Relaxed structures from a DFT study of Na on Nb's site in Nb2O5 (C2/c)

They can include metastable forms and reference structures, such as a clean host or a free molecule. Learned potentials proposed many of the starting structures, and made any amorphous part.

A periodic cell (NaNb19O50, charge +1, net moment 1 μB), relaxed in DD-RSH-CAM with forces of up to 0.62 eV/Å left:
70
Lattice="6.3972 -7.3394 0.0298 -7.8231 -2.4465 5.3619 -4.9713 -7.3394 -5.4214" pbc="T T T"
O 1.095 -14.42 -4.628
Nb -1.038 -13.323 -4.121
Nb -3.644 -10.805 -4.022
Na -3.223 -6.069 -3.917
O -1.714 -14.947 -3.363
O -1.707 -10.087 -3.378
O -4.197 -9.376 -2.882
O 2.042 -11.904 -2.791
O -0.732 -12.459 -2.62
O -7.132 -10.002 -2.581
O -0.769 -7.531 -2.551
O -3.239 -11.801 -2.129
O 3.143 -9.466 -2.027
O -3.207 -6.986 -1.818
Nb -4.03 -13.27 -1.378
Nb -1.356 -10.871 -1.404
Nb -7.779 -8.512 -1.391
O -6.014 -7.823 -1.395
Nb 2.144 -6.112 -1.393
Nb 2.141 -11.109 -1.31
O 0.378 -10.281 -1.292
Nb -4.209 -8.415 -1.3
Nb -1.422 -6.064 -1.291
O 0.394 -5.474 -1.263
O -5.91 -12.99 -1.233
O -8.715 -11.969 -0.815
O -2.418 -9.407 -0.685
O 3.907 -7.003 -0.695
O -2.57 -14.379 -0.606
O -2.451 -4.537 -0.639
O -6.08 -16.531 -0.274
O -4.92 -10.053 -0.208
O 1.442 -2.678 -0.175
O 1.498 -7.574 -0.058
O -4.921 -5.173 -0.099
O -1.49 -11.954 -0.014
O -7.82 -14.497 0.075
O -7.771 -9.459 0.076
O -1.52 -2.181 0.091
O -1.43 -7.043 0.193
O -10.13 -10.297 0.506
O -3.968 -12.6 0.656
O -3.953 -7.684 0.696
O 2.387 -5.158 0.738
O -3.948 -2.735 0.775
O -6.748 -11.637 1.235
Nb -8.588 -10.963 1.339
Nb -5.01 -11.027 1.259
Nb -2.155 -8.632 1.291
O -6.727 -6.72 1.32
O -0.361 -9.221 1.373
Nb 1.422 -8.57 1.406
Nb -4.958 -6.155 1.399
Nb -8.525 -6.053 1.363
O -0.383 -4.226 1.377
Nb -2.221 -3.674 1.365
O -3.195 -10.075 1.962
O -3.089 -5.234 2.047
O -9.31 -7.436 2.189
O -5.697 -9.552 2.509
O -5.577 -4.639 2.561
O 0.799 -7.082 2.685
O -2.141 -7.643 2.818
O -8.428 -4.895 2.764
O -4.648 -7.05 3.36
O -4.628 -2.1 3.379
Nb -3.105 -11.088 3.972
Nb -2.717 -6.211 3.987
Nb -5.346 -3.725 4.091
O -1.057 -10.188 4.203

A periodic cell (NaNb19O50), relaxed in DD-RSH-CAM with forces of up to 0.72 eV/Å left:
70
Lattice="6.3972 -7.3394 0.0298 -7.8231 -2.4465 5.3619 -4.9713 -7.3394 -5.4214" pbc="T T T"
O 0.981 -14.258 -4.508
Nb -0.854 -13.422 -4.112
Nb -3.563 -10.931 -4.069
Na -3.358 -6.146 -3.935
O -1.723 -14.963 -3.362
O -1.693 -10.117 -3.392
O -4.155 -9.462 -2.872
O 2.074 -11.864 -2.788
O -0.7 -12.48 -2.621
O -7.134 -10.012 -2.581
O -0.763 -7.554 -2.576
O -3.219 -11.838 -2.116
O 3.171 -9.444 -2.02
O -3.202 -7.017 -1.833
Nb -4.049 -13.283 -1.37
Nb -1.343 -10.899 -1.407
Nb -7.78 -8.515 -1.389
O -6.012 -7.861 -1.408
Nb 2.152 -6.081 -1.359
Nb 2.17 -11.071 -1.307
O 0.384 -10.285 -1.29
Nb -4.193 -8.482 -1.347
Nb -1.44 -6.083 -1.329
O 0.381 -5.479 -1.276
O -5.917 -12.963 -1.247
O -8.747 -11.933 -0.824
O -2.407 -9.431 -0.692
O 3.889 -7.007 -0.716
O -2.566 -14.384 -0.607
O -2.44 -4.54 -0.648
O -6.203 -16.381 -0.309
O -4.904 -10.05 -0.178
O 1.454 -2.719 -0.174
O 1.479 -7.58 -0.064
O -4.918 -5.152 -0.102
O -1.476 -11.968 -0.006
O -7.871 -14.409 0.072
O -7.77 -9.469 0.074
O -1.517 -2.18 0.097
O -1.427 -7.049 0.164
O -10.139 -10.309 0.511
O -3.96 -12.594 0.663
O -3.954 -7.671 0.69
O 2.46 -5.201 0.706
O -3.94 -2.727 0.771
O -6.733 -11.634 1.243
Nb -8.591 -10.987 1.311
Nb -5 -11.016 1.301
Nb -2.158 -8.603 1.304
O -6.729 -6.709 1.319
O -0.361 -9.21 1.39
Nb 1.427 -8.565 1.402
Nb -8.539 -6.07 1.365
Nb -4.951 -6.148 1.383
O -0.36 -4.242 1.373
Nb -2.191 -3.673 1.358
O -3.175 -10.069 1.978
O -3.098 -5.215 2.018
O -9.342 -7.471 2.155
O -5.681 -9.538 2.538
O -5.579 -4.629 2.587
O 0.793 -7.085 2.686
O -2.158 -7.599 2.792
O -8.436 -4.922 2.77
O -4.65 -7.027 3.35
O -4.64 -2.094 3.389
Nb -3.05 -11.045 3.995
Nb -2.757 -6.146 3.998
Nb -5.458 -3.66 4.095
O -1.089 -10.187 4.303

A periodic cell (NaNb19O50, charge -1, net moment 1 μB), relaxed in DD-RSH-CAM with forces of up to 0.55 eV/Å left:
70
Lattice="6.3972 -7.3394 0.0298 -7.8231 -2.4465 5.3619 -4.9713 -7.3394 -5.4214" pbc="T T T"
O 0.991 -13.905 -4.389
Nb -0.951 -13.377 -4.076
Nb -3.578 -10.91 -4.05
Na -3.267 -6.247 -3.826
O -1.722 -14.975 -3.362
O -1.711 -10.129 -3.39
O -4.171 -9.445 -2.86
O 2.13 -11.85 -2.801
O -0.752 -12.478 -2.566
O -7.131 -10.02 -2.595
O -0.794 -7.591 -2.614
O -3.255 -11.834 -2.094
O 3.206 -9.427 -2.03
O -3.206 -7.041 -1.782
Nb -4.091 -13.294 -1.381
Nb -1.341 -10.896 -1.377
Nb -7.802 -8.55 -1.407
O -6.026 -7.888 -1.396
Nb 2.18 -6.113 -1.368
Nb 2.225 -11.013 -1.345
O 0.399 -10.306 -1.29
Nb -4.209 -8.499 -1.304
Nb -1.415 -6.097 -1.335
O 0.398 -5.511 -1.291
O -5.947 -12.989 -1.242
O -8.723 -11.922 -0.834
O -2.409 -9.437 -0.692
O 3.929 -6.992 -0.695
O -2.406 -4.54 -0.669
O -2.575 -14.406 -0.64
O 1.479 -2.748 -0.175
O -4.882 -10.072 -0.133
O 1.501 -7.597 -0.08
O -4.876 -5.143 -0.124
O -6.153 -15.829 0.024
O -1.482 -11.965 0.019
O -8.04 -14.319 0.126
O -7.789 -9.482 0.072
O -1.463 -2.15 0.09
O -1.408 -7.059 0.164
O -10.153 -10.349 0.448
O -3.977 -12.648 0.643
O -3.939 -7.683 0.706
O 2.377 -5.212 0.73
O -3.923 -2.731 0.75
O -6.726 -11.644 1.255
Nb -4.973 -11.072 1.337
Nb -8.597 -11.025 1.262
Nb -2.165 -8.583 1.327
O -6.715 -6.735 1.276
Nb -8.548 -6.148 1.323
Nb -2.188 -3.674 1.336
O -0.348 -9.209 1.355
Nb 1.424 -8.58 1.395
Nb -4.956 -6.112 1.362
O -0.364 -4.247 1.374
O -3.156 -10.09 1.986
O -3.068 -5.218 1.997
O -9.314 -7.573 2.131
O -5.67 -9.551 2.531
O -5.544 -4.662 2.56
O 0.788 -7.083 2.654
O -8.547 -5.061 2.731
O -2.161 -7.618 2.809
O -4.648 -7.041 3.345
O -4.647 -2.093 3.36
Nb -2.876 -10.975 3.995
Nb -2.834 -6.117 4.029
Nb -5.631 -3.607 4.046
O -7.433 -3.083 3.952

A periodic cell (NaNb19O50, charge -2), relaxed in DD-RSH-CAM with forces of up to 0.11 eV/Å left:
70
Lattice="6.3972 -7.3394 0.0298 -7.8231 -2.4465 5.3619 -4.9713 -7.3394 -5.4214" pbc="T T T"
Nb -0.697 -13.527 -4.123
Nb -3.517 -11.035 -4.052
O -5.631 -7.063 -4.11
Na -3.627 -6.397 -3.972
O -1.681 -10.097 -3.408
O -1.808 -15.027 -3.349
O 2.951 -11.812 -2.798
O -4.186 -9.506 -2.816
O -0.839 -7.458 -2.715
O -0.674 -12.508 -2.581
O -7.163 -10.008 -2.647
O -3.117 -11.822 -2.079
O 3.181 -9.359 -1.972
O -3.231 -7.064 -1.79
Nb -1.498 -11.07 -1.517
O 0.511 -10.484 -1.502
O -6.096 -12.739 -1.398
Nb -7.812 -8.489 -1.431
O 0.296 -5.495 -1.401
Nb -4.224 -8.571 -1.308
O -6.033 -7.912 -1.348
Nb -1.536 -6.149 -1.31
Nb 2.082 -6.054 -1.324
Nb -4.403 -13.63 -1.17
Nb 2.247 -10.883 -1.171
O -8.797 -11.975 -0.8
O -2.393 -9.474 -0.689
O 3.896 -7 -0.679
O -2.436 -14.364 -0.626
O -2.4 -4.593 -0.546
O -5.025 -14.981 -0.378
O -4.901 -5.194 -0.151
O -4.908 -10.032 -0.084
O 1.444 -7.607 -0.122
O 1.451 -2.728 -0.115
O -7.798 -9.532 0.007
O -7.859 -14.45 0.071
O -1.438 -11.912 0.124
O -1.466 -2.216 0.079
O -1.406 -7.089 0.172
O -10.186 -10.327 0.431
O -3.966 -12.535 0.617
O 2.343 -5.205 0.633
O -3.933 -2.786 0.577
O -3.957 -7.681 0.73
Nb -8.619 -10.976 1.208
Nb -8.53 -5.945 1.227
O -6.736 -11.651 1.276
Nb -2.159 -8.647 1.321
O -6.81 -6.741 1.316
Nb -5.017 -11.022 1.395
O -0.36 -9.236 1.365
Nb -4.973 -6.14 1.351
O -0.349 -4.302 1.394
Nb -2.13 -3.729 1.351
Nb 1.383 -8.43 1.455
O -3.149 -10.105 2.036
O -3.15 -5.236 1.997
O -9.939 -7.311 2.27
O 0.733 -7.015 2.516
O -5.683 -9.524 2.562
O -5.605 -4.687 2.559
O -8.553 -5.046 2.74
O -2.173 -7.619 2.781
O -4.701 -7.049 3.35
O -4.678 -2.128 3.321
O -1.053 -10.362 4.034
Nb -2.854 -6.123 4.002
Nb -5.659 -3.617 4.041
Nb -2.867 -10.926 4.07

A periodic cell (NaNb19O50, charge -4), relaxed in DD-RSH-CAM with forces of up to 0.15 eV/Å left:
70
Lattice="6.3972 -7.3394 0.0298 -7.8231 -2.4465 5.3619 -4.9713 -7.3394 -5.4214" pbc="T T T"
Nb -0.664 -13.529 -4.098
O -5.563 -6.993 -4.056
Nb -3.535 -11.076 -4.024
Na -3.531 -6.217 -3.955
O -1.765 -15.033 -3.353
O -1.709 -10.112 -3.436
O 2.094 -11.835 -2.76
O -4.203 -9.491 -2.823
O -0.715 -12.489 -2.58
O -7.125 -10.032 -2.625
O -0.785 -7.586 -2.617
O -3.191 -11.814 -2.107
O 3.175 -9.409 -2.014
O -3.217 -7.039 -1.84
O -6.08 -12.734 -1.414
Nb -1.479 -11.068 -1.439
Nb -7.823 -8.512 -1.408
Nb -1.512 -6.087 -1.381
Nb -4.352 -13.607 -1.252
Nb 2.101 -10.946 -1.325
O 0.316 -10.319 -1.343
Nb -4.21 -8.538 -1.332
O -6.032 -7.922 -1.339
Nb 2.129 -6.076 -1.319
O 0.349 -5.515 -1.334
O -8.778 -11.971 -0.789
O -2.393 -14.342 -0.669
O -2.446 -9.445 -0.673
O 3.934 -7.011 -0.681
O -2.448 -4.557 -0.68
O -4.964 -14.957 -0.427
O -4.908 -10.036 -0.095
O 1.489 -7.635 -0.13
O -4.932 -5.12 -0.101
O 1.467 -2.718 -0.087
O -7.805 -9.522 0.043
O -7.845 -14.453 0.06
O -1.462 -11.944 0.092
O -1.432 -7.059 0.122
O -1.483 -2.194 0.069
O -10.173 -10.315 0.477
O 2.356 -5.214 0.634
O -3.966 -12.574 0.657
O -3.958 -7.646 0.712
O -3.934 -2.74 0.738
O -6.727 -11.646 1.271
Nb -8.612 -11.019 1.264
Nb -2.147 -8.601 1.283
O -6.742 -6.73 1.323
Nb -8.578 -6.143 1.307
O -0.383 -4.272 1.333
Nb -2.197 -3.68 1.327
Nb -4.982 -11.05 1.365
O -0.358 -9.197 1.372
Nb 1.446 -8.517 1.415
Nb -4.97 -6.113 1.373
O -3.143 -10.086 2.008
O -3.13 -5.219 1.992
O -9.381 -7.572 2.084
O 0.79 -7.022 2.497
O -5.654 -9.534 2.567
O -5.589 -4.67 2.612
O -8.563 -5.069 2.744
O -2.17 -7.594 2.76
O -4.674 -7.041 3.352
O -4.663 -2.123 3.372
Nb -2.874 -10.97 4.009
O -1.063 -10.366 4.04
Nb -2.834 -6.111 4.005
Nb -5.668 -3.618 4.109

A periodic cell (NaNb19O50, charge -3, net moment 1 μB), relaxed in DD-RSH-CAM with forces of up to 0.12 eV/Å left:
70
Lattice="6.3972 -7.3394 0.0298 -7.8231 -2.4465 5.3619 -4.9713 -7.3394 -5.4214" pbc="T T T"
Nb -0.684 -13.524 -4.09
Nb -3.515 -11.025 -4.062
O -5.586 -6.992 -4.035
Na -3.528 -6.27 -3.929
O -1.728 -10.119 -3.427
O -1.805 -15.019 -3.344
O 2.092 -11.837 -2.796
O -4.194 -9.502 -2.822
O -0.747 -12.467 -2.575
O -7.142 -10.02 -2.634
O -0.791 -7.594 -2.62
O -3.237 -11.86 -2.058
O 3.18 -9.422 -2.017
O -3.217 -7.051 -1.827
Nb -4.267 -13.369 -1.372
O -6.049 -12.734 -1.407
Nb -1.396 -11.021 -1.414
Nb -7.825 -8.492 -1.405
Nb -1.495 -6.105 -1.378
Nb 2.159 -10.986 -1.342
O 0.354 -10.313 -1.317
Nb -4.21 -8.546 -1.324
O -6.034 -7.924 -1.336
Nb 2.134 -6.075 -1.314
O 0.354 -5.518 -1.329
O -8.78 -11.983 -0.8
O -2.421 -14.329 -0.685
O -2.433 -9.453 -0.678
O 3.928 -7.016 -0.67
O -2.444 -4.559 -0.682
O -4.983 -14.898 -0.356
O -4.904 -10.046 -0.092
O 1.478 -7.609 -0.09
O -4.921 -5.141 -0.122
O 1.442 -2.731 -0.135
O -7.825 -9.514 0.044
O -7.842 -14.449 0.066
O -1.465 -11.94 0.081
O -1.427 -7.063 0.13
O -1.485 -2.206 0.066
O -10.184 -10.338 0.462
O -3.984 -12.588 0.649
O 2.352 -5.196 0.649
O -3.954 -7.658 0.715
O -3.946 -2.748 0.732
Nb -8.615 -11.011 1.25
O -6.738 -11.645 1.265
Nb -2.148 -8.599 1.297
O -6.744 -6.728 1.314
Nb -8.587 -6.156 1.305
Nb -2.158 -3.695 1.336
Nb -4.991 -11.051 1.372
O -0.351 -9.191 1.38
Nb 1.472 -8.581 1.395
Nb -4.969 -6.118 1.361
O -0.362 -4.281 1.362
O -3.147 -10.082 2.015
O -3.118 -5.221 1.985
O -9.378 -7.579 2.094
O -5.662 -9.545 2.581
O 0.743 -7.055 2.607
O -5.582 -4.662 2.586
O -8.568 -5.065 2.731
O -2.165 -7.593 2.772
O -4.662 -7.039 3.359
O -4.676 -2.11 3.374
Nb -2.867 -10.973 4.008
O -1.06 -10.36 4.04
Nb -2.84 -6.127 4.007
Nb -5.665 -3.613 4.076

A periodic cell (NaNb19O50, charge +2), relaxed in DD-RSH-CAM with forces of up to 0.25 eV/Å left:
70
Lattice="6.3972 -7.3394 0.0298 -7.8231 -2.4465 5.3619 -4.9713 -7.3394 -5.4214" pbc="T T T"
Nb -3.356 -10.944 -4.152
O 0.829 -14.197 -4.074
Nb -0.827 -13.696 -4.033
Na -3.415 -6.506 -3.985
O -1.658 -10.159 -3.44
O -1.795 -15.117 -3.27
O 1.518 -11.998 -3.338
O -4.122 -9.458 -2.933
O -0.86 -12.533 -2.589
O -7.08 -10.052 -2.616
O -0.807 -7.582 -2.616
O -3.257 -11.828 -2.087
O 3.149 -9.539 -2.015
O -3.232 -7.028 -1.817
Nb -1.327 -11.035 -1.402
O 0.493 -10.438 -1.399
Nb -7.776 -8.571 -1.404
Nb -4.172 -8.571 -1.387
O -6.028 -7.957 -1.354
Nb -1.475 -6.127 -1.376
Nb -4.081 -13.231 -1.328
O -5.981 -12.983 -1.328
Nb 2.162 -6.056 -1.313
O 0.375 -5.526 -1.339
Nb 2.269 -10.786 -0.909
O -8.682 -12.083 -0.816
O -2.624 -14.425 -0.652
O -2.408 -9.502 -0.734
O 3.994 -6.981 -0.678
O -2.43 -4.518 -0.64
O 1.455 -2.803 -0.28
O -4.893 -5.198 -0.201
O -4.881 -10.087 -0.135
O -1.505 -12.009 0.039
O 1.527 -7.537 0
O -7.796 -9.549 0.069
O -1.431 -7.068 0.148
O -1.442 -2.147 0.066
O -7.527 -14.338 0.34
O -10.137 -10.435 0.372
O -4.026 -12.66 0.636
O 2.552 -5.149 0.587
O -3.943 -7.707 0.703
O -3.976 -2.718 0.7
O -6.473 -13.986 0.934
O -6.814 -6.813 1.232
O -6.723 -11.648 1.286
Nb -8.553 -10.996 1.255
O -0.386 -9.258 1.289
Nb -2.196 -8.586 1.26
Nb -8.647 -6.183 1.347
Nb -5.08 -6.196 1.273
Nb -1.874 -3.578 1.26
Nb -4.988 -10.984 1.38
O -0.211 -4.303 1.382
Nb 1.278 -8.441 1.516
O -2.94 -5.205 1.924
O -3.155 -10.139 2.034
O -9.528 -7.562 2.127
O -5.482 -4.732 2.487
O -5.64 -9.559 2.591
O 0.694 -7.076 2.679
O -8.547 -5.069 2.746
O -2.129 -7.729 2.829
O -4.577 -7.042 3.298
O -4.661 -2.171 3.317
Nb -2.804 -5.969 3.583
Nb -2.765 -10.89 3.935
O -0.998 -10.338 4.015
Nb -5.601 -3.674 3.998

A periodic cell (NaNb19O50, charge +2), relaxed in DD-RSH-CAM with forces of up to 0.47 eV/Å left:
70
Lattice="6.3972 -7.3394 0.0298 -7.8231 -2.4465 5.3619 -4.9713 -7.3394 -5.4214" pbc="T T T"
Nb -3.356 -10.938 -4.152
O 0.799 -14.217 -4.099
Nb -0.846 -13.715 -4.025
Na -3.446 -6.546 -3.97
O -1.657 -10.162 -3.437
O -1.804 -15.132 -3.259
O 1.58 -11.977 -3.286
O -4.116 -9.451 -2.939
O -0.856 -12.541 -2.575
O -7.079 -10.051 -2.621
O -0.818 -7.58 -2.62
O -3.26 -11.826 -2.089
O 3.145 -9.532 -2.014
O -3.231 -7.03 -1.806
Nb -1.321 -11.048 -1.408
O 0.488 -10.429 -1.395
Nb -7.766 -8.567 -1.403
Nb -4.162 -8.581 -1.381
O -6.025 -7.959 -1.354
Nb -1.476 -6.126 -1.375
Nb -4.084 -13.226 -1.327
O -5.98 -12.958 -1.349
Nb 2.163 -6.049 -1.313
O 0.375 -5.526 -1.34
Nb 2.265 -10.788 -0.915
O -8.676 -12.101 -0.81
O -2.622 -14.417 -0.657
O -2.418 -9.496 -0.727
O 3.987 -6.976 -0.678
O -2.431 -4.513 -0.649
O 1.45 -2.807 -0.283
O -4.896 -5.197 -0.196
O -4.887 -10.085 -0.133
O -1.506 -12 0.044
O 1.526 -7.522 0.009
O -7.806 -9.548 0.068
O -1.444 -2.139 0.07
O -1.437 -7.063 0.152
O -7.474 -14.358 0.374
O -10.134 -10.452 0.361
O -4.027 -12.661 0.634
O 2.575 -5.14 0.588
O -3.945 -7.709 0.708
O -3.98 -2.715 0.693
O -6.392 -13.991 0.935
O -6.826 -6.823 1.228
O -6.723 -11.627 1.294
Nb -8.552 -10.993 1.254
O -0.394 -9.256 1.288
Nb -2.201 -8.586 1.258
Nb -8.662 -6.189 1.343
Nb -5.098 -6.207 1.27
Nb -1.866 -3.569 1.253
Nb -4.992 -10.979 1.385
O -0.208 -4.303 1.373
Nb 1.268 -8.442 1.517
O -2.941 -5.197 1.909
O -3.155 -10.137 2.038
O -9.532 -7.569 2.124
O -5.486 -4.738 2.48
O -5.632 -9.548 2.592
O 0.696 -7.071 2.674
O -8.563 -5.075 2.745
O -2.128 -7.724 2.831
O -4.579 -7.035 3.292
O -4.673 -2.175 3.315
Nb -2.796 -5.962 3.556
Nb -2.769 -10.889 3.93
O -1.002 -10.345 4.005
Nb -5.604 -3.677 3.992

A periodic cell (NaNb19O50, net moment 2 μB), relaxed in HSE06 with forces of up to 0.18 eV/Å left:
70
Lattice="6.3972 -7.3394 0.0298 -7.8231 -2.4465 5.3619 -4.9713 -7.3394 -5.4214" pbc="T T T"
O 1.003 -13.924 -4.43
Nb -0.944 -13.381 -4.075
Nb -3.589 -10.914 -4.049
Na -3.318 -6.141 -3.809
O -1.701 -10.107 -3.407
O -1.717 -14.992 -3.342
O -4.191 -9.434 -2.887
O 2.088 -11.809 -2.833
O -0.741 -12.476 -2.556
O -7.134 -10.042 -2.553
O -0.719 -7.627 -2.568
O -3.251 -11.815 -2.095
O 3.219 -9.417 -2.006
O -3.193 -7.034 -1.8
Nb -4.103 -13.286 -1.39
Nb -1.339 -10.906 -1.352
Nb -7.818 -8.546 -1.39
O -6.047 -7.892 -1.359
Nb 2.18 -6.101 -1.387
Nb 2.215 -11.001 -1.348
O 0.395 -10.267 -1.282
Nb -4.199 -8.49 -1.319
Nb -1.398 -6.08 -1.326
O 0.405 -5.458 -1.278
O -5.954 -12.956 -1.244
O -8.751 -11.893 -0.824
O -2.574 -14.405 -0.653
O -2.422 -9.441 -0.697
O 3.925 -6.979 -0.698
O -2.401 -4.532 -0.669
O -4.903 -10.097 -0.165
O -4.889 -5.174 -0.17
O 1.49 -7.598 -0.103
O 1.5 -2.646 -0.148
O -6.15 -15.828 -0.035
O -1.454 -11.969 0.057
O -7.929 -9.518 0.117
O -1.434 -2.133 0.137
O -8.036 -14.293 0.151
O -1.395 -7.064 0.179
O -10.213 -10.287 0.507
O -3.959 -12.66 0.65
O -3.936 -7.713 0.694
O 2.377 -5.203 0.733
O -3.914 -2.738 0.758
O -6.681 -11.715 1.305
Nb -8.455 -11.088 1.332
Nb -4.894 -11.06 1.333
Nb -2.131 -8.588 1.33
O -6.71 -6.8 1.27
Nb -8.533 -6.168 1.34
Nb -4.947 -6.161 1.315
Nb -2.192 -3.676 1.35
O -0.336 -9.253 1.357
Nb 1.427 -8.573 1.381
O -0.356 -4.28 1.363
O -3.157 -10.115 1.969
O -3.091 -5.225 1.991
O -9.306 -7.615 2.128
O -5.679 -9.536 2.5
O -5.601 -4.652 2.472
O 0.772 -7.077 2.637
O -2.163 -7.617 2.816
O -8.534 -5.099 2.768
O -4.651 -7.013 3.342
O -4.665 -2.097 3.376
O -1.042 -10.401 3.934
Nb -5.652 -3.644 3.941
Nb -2.878 -10.98 4.019
Nb -2.845 -6.097 4.038

A periodic cell (NaNb19O50, charge +3, atomic moments summing to 0.9 μB), relaxed in r2SCAN with forces of up to 0.39 eV/Å left:
70
Lattice="6.3972 -7.3394 0.0298 -7.8231 -2.4465 5.3619 -4.9713 -7.3394 -5.4214" pbc="T T T"
Nb -0.647 -13.716 -4.242
Nb -3.411 -10.998 -4.176
O -5.452 -7.087 -4.218
Na -3.557 -6.073 -4.061
O -1.64 -10.212 -3.41
O -1.742 -14.947 -3.278
O -4.132 -9.524 -2.93
O -0.072 -12.42 -2.583
O -7.062 -10.031 -2.601
O 1.261 -12.253 -2.512
O -0.733 -7.64 -2.516
O -2.969 -11.974 -2.21
O 3.186 -9.57 -2.065
O -3.24 -6.97 -1.878
Nb -4.081 -13.236 -1.399
O -5.974 -12.77 -1.435
Nb -1.368 -10.825 -1.361
Nb -7.784 -8.585 -1.373
Nb -4.255 -8.496 -1.42
O -6.053 -7.788 -1.396
Nb -1.494 -6.108 -1.418
O 0.356 -5.373 -1.351
O 0.418 -10.129 -1.296
Nb 2.091 -6.062 -1.339
Nb 2.173 -10.843 -1.053
O -8.802 -11.944 -0.812
O -2.419 -9.405 -0.681
O 3.993 -6.979 -0.737
O -2.456 -4.523 -0.66
O -2.65 -14.483 -0.628
O -4.913 -10.116 -0.265
O 1.387 -2.738 -0.305
O 1.479 -7.533 -0.072
O -4.961 -5.171 -0.141
O -1.443 -12.026 0
O -7.617 -9.626 0.14
O -1.391 -2.186 0.104
O -7.564 -14.109 0.333
O -1.405 -7 0.252
O -10.234 -10.275 0.52
O 2.593 -5.163 0.543
O -4.004 -12.661 0.599
O -3.957 -7.75 0.692
O -3.962 -2.759 0.693
O -6.486 -13.513 0.944
O -6.727 -12.08 1.188
Nb -8.673 -10.956 1.225
O -6.814 -6.973 1.233
Nb -4.884 -10.946 1.342
O -0.366 -9.347 1.298
Nb -2.123 -8.483 1.307
Nb -8.59 -6.197 1.294
Nb -5.071 -6.237 1.324
Nb -1.946 -3.666 1.266
O -0.228 -4.44 1.41
Nb 1.343 -8.531 1.462
O -3.047 -5.248 1.943
O -3.168 -10.17 1.96
O -9.541 -7.571 2.125
O -5.781 -9.646 2.5
O -5.622 -4.669 2.453
O 0.627 -7.162 2.691
O -8.431 -5.077 2.754
O -2.127 -7.73 2.981
O -4.618 -7.021 3.312
O -4.596 -2.121 3.336
Nb -2.818 -5.962 3.717
Nb -2.729 -10.97 3.931
O -1.013 -10.184 3.993
Nb -5.646 -3.644 3.984

A periodic cell (NaNb19O50, net moment 2 μB), relaxed in DD-RSH-CAM with forces of up to 0.25 eV/Å left:
70
Lattice="6.3972 -7.3394 0.0298 -7.8231 -2.4465 5.3619 -4.9713 -7.3394 -5.4214" pbc="T T T"
O 0.966 -13.941 -4.393
Nb -0.96 -13.375 -4.079
Nb -3.587 -10.905 -4.04
Na -3.335 -6.147 -3.791
O -1.691 -10.092 -3.404
O -1.724 -14.977 -3.334
O -4.172 -9.447 -2.864
O 2.103 -11.818 -2.803
O -0.76 -12.46 -2.578
O -7.148 -10.029 -2.577
O -0.733 -7.615 -2.599
O -3.256 -11.824 -2.105
O 3.224 -9.423 -2.014
O -3.193 -7.051 -1.799
Nb -4.095 -13.289 -1.389
Nb -1.34 -10.907 -1.361
Nb -7.82 -8.556 -1.397
Nb 2.186 -6.107 -1.384
Nb 2.222 -11 -1.337
O 0.394 -10.298 -1.278
Nb -4.195 -8.499 -1.308
O -6.046 -7.932 -1.35
Nb -1.406 -6.089 -1.339
O 0.401 -5.504 -1.289
O -5.948 -12.991 -1.242
O -8.745 -11.908 -0.814
O -2.574 -14.407 -0.651
O -2.418 -9.447 -0.69
O 3.92 -6.989 -0.7
O -2.402 -4.542 -0.666
O -4.88 -10.091 -0.142
O 1.504 -7.589 -0.08
O -4.874 -5.162 -0.146
O 1.517 -2.632 -0.124
O -6.18 -15.868 0.006
O -1.469 -11.976 0.029
O -8.035 -14.315 0.122
O -7.93 -9.527 0.093
O -1.452 -2.143 0.107
O -1.407 -7.066 0.158
O -10.205 -10.27 0.497
O -3.956 -12.648 0.641
O -3.935 -7.702 0.688
O 2.378 -5.188 0.724
O -3.914 -2.727 0.756
O -6.673 -11.683 1.31
Nb -8.449 -11.085 1.321
Nb -4.883 -11.055 1.342
Nb -2.134 -8.576 1.322
O -6.71 -6.762 1.268
Nb -8.538 -6.161 1.332
Nb -4.945 -6.155 1.32
Nb -2.2 -3.667 1.34
O -0.337 -9.213 1.359
Nb 1.43 -8.564 1.39
O -0.357 -4.236 1.354
O -3.154 -10.098 1.975
O -3.087 -5.21 1.997
O -9.312 -7.593 2.128
O -5.663 -9.543 2.517
O -5.587 -4.663 2.491
O 0.787 -7.079 2.65
O -8.546 -5.079 2.739
O -2.173 -7.606 2.797
O -4.652 -7.023 3.335
O -4.667 -2.112 3.374
O -1.035 -10.427 3.944
Nb -5.649 -3.655 3.946
Nb -2.877 -10.98 4.009
Nb -2.841 -6.104 4.03
